First-principles data

Crystal & Symmetry & Theory & Volume [Å³ per atom] & lab value \\
\hline
Sc$_2$TiSiO$_7$ & Cm & SevenNet-l3i5 (machine-learned potential) & 13 & - \\
TiGe & P6$_3$/mmc & PET-OMat-S (machine-learned potential) & 22 & - \\
KNaTaNbO$_6$ & Pmmm & AM05 & 13 & - \\
BaZrO$_3$ & I4/mcm & r2SCAN+D3(BJ)-ATM & 15 & BaZrO3 (Pm-3m): volume 14.73 Å³/atom (diffraction) \\